Calculated properties

Au3Y [Pmmn, no. 59] was studied in r²SCAN, where its atomic volume equals 19.8 Å^3/atom.
Within optB86b-vdW, demicheleite-(Br) (bismuth sulfobromide) [Pnma, no. 62] is found to have a theoretical direct gap Eg^dir of 1.93 eV. As measured, BiSBr (Pnma) has a smallest direct gap of 2.25 eV (nanostructure, optical absorption).
Mg7Si4O16H2 [C2, no. 5] was studied in LDA, where its bulk modulus K equals 154 GPa. Experiment gives Mg1.75SiH0.5O4 (alloy, wadsleyite, Imma) a bulk modulus of 153 GPa (single crystal, hydrous; K0' fixed at 4, single-crystal X-ray diffraction).
Within HISS, Pb2RbCl5 [P2_1/c, no. 14] (at the r2SCAN+rVV10 geometry) is found to have a theoretical direct gap Eg^dir of 5.13 eV. In experiments on it, the band gap is 4.83 eV (monoclinic).
Within vdW-DF-cx, tungsten tetraboride (WB4) [P6_3/mmc, no. 194] is found to have an atomic volume of 8.3 Å^3/atom.
VNa3B6O13 [P2_12_12_1, no. 19] was studied in r²SCAN+rVV10, where its lattice parameter a equals 7.617 angstrom, its lattice parameter b equals 10.128 angstrom and its unit-cell edge length c equals 12.270 angstrom. As measured, it has a = 7.736, b = 10.188, c = 12.57 Å (273 K, diffraction, on the paper's own axes).
Within PBEsol, Mn3B4 [Immm] is found to have an E_f of -0.43 eV/atom. Measurements on Mn3B4 (Immm) find a formation enthalpy of -236.4 kJ/mol (orthorhombic, 298 K).
Within B3LYP, perovskite YTiO3 [Pnma] (remark: the highest polar mode's) is found to have a zone-center transverse-optic mode frequency ωTO of 551 cm^-1.
red bronze Mo3KO9 [C2/m, no. 12] was studied in PBEsol, where its theoretical bandgap equals 0.72 eV.
rock-salt CrN [Fm-3m] was studied in HSE06, where its stiffness matrix element C33 equals 636 GPa, its stiffness matrix element C44 equals 178 GPa and its stiffness matrix element C66 equals 178 GPa.
body-centered cubic niobium was studied in vdW-DF3-opt2, where its magnetic moment equals 0.00 μB per atom.
Within vdW-DF-cx, fluorite-type cobalt disilicide [Fm-3m, no. 225] is found to have a P-wave velocity of 7.52 km/s, a vT of 3.77 km/s and a Debye temp. of 538 K. When it is measured, the Debye temperature is 520 K (calorimetric, low-temperature specific heat).
tolbachite (copper(II) chloride) [C2/m, no. 12] was studied in HSE06+D3, where its theoretical bandgap equals 2.86 eV.
strontium copper oxychloride (Sr2CuO2Cl2) [I4/mmm, no. 139] was studied in HSE06+D3, where its static εr equals 9.3. In experiments on Sr2CuO2Cl2 (I4/mmm), the static permittivity is 8.3 (quoted experimental value).
orthorhombic europium(III) fluoride was studied in AM05, where its magnetic moment equals 1.50 μB per atom.
alpha-quartz germania was studied in HSE06+D3, where its E_f equals -1.71 eV/atom. In experiments on it, the formation enthalpy is -132.6 kcal/mol (hexagonal).
Within r²SCAN with independent particles and HSE06's gap, at 589 nm, spinel cadmium chromium sulfide (at the r²SCAN equilibrium geometry) is found to have a refractive index of 3.08 and a birefringence of 0.000. In the lab, it shows a refractive index of 2.84 (polycrystal, at 10000 nm, hot-pressed).
monoclinic aluminum molybdate was studied in HSE06+D3 (remark: D3 may have made this false), where its lattice parameter a equals 15.263 angstrom, its lattice parameter b equals 8.912 angstrom, its unit-cell edge length c equals 15.210 angstrom and its β equals 109.36 deg.
vacancy-ordered double perovskite cesium tellurium iodide (at the r2SCAN+rVV10 geometry) was studied in G0W0 from r²SCAN, plus r²SCAN's shift by spin-orbit coupling, where its theoretical bandgap equals 2.00 eV. In experiments on it, the optical gap is 1.59 eV (approximate, UV-visible diffuse reflectance).
Within B3LYP, spinel CdCr2Se4 [Fd-3m] is found to have a lattice parameter a of 10.974 angstrom. In experiments on it, a = 10.755 Å (spinel).
Within PBE+D3, cubic BaF2 [Fm-3m] (remark: of the electrons alone, at long wavelengths) is found to have a refractive index of 1.54 and a birefringence of 0.000. Experimentally, it has a refractive index of 1.42 (at 10000 nm).
Co3Nb [P6_3mc, no. 186] was studied in LAK, where its lattice parameter a equals 4.860 angstrom and its unit-cell edge length c equals 15.871 angstrom.
Within BLYP, CdCl2-type nickel(II) iodide (remark: it relaxed far from the starting structure) is found to have a lattice parameter a of 4.089 angstrom and a unit-cell edge length c of 35.332 angstrom. In experiments on it, a = 3.934, c = 19.809 Å (single crystal, single-crystal X-ray diffraction).
Within HSE06, orthorhombic bismuth tantalate is found to have a theoretical direct gap Eg^dir of 4.56 eV. In the lab, BiTaO4 (P-1) shows a band gap of 2.77 eV (powder, UV-visible diffuse reflectance).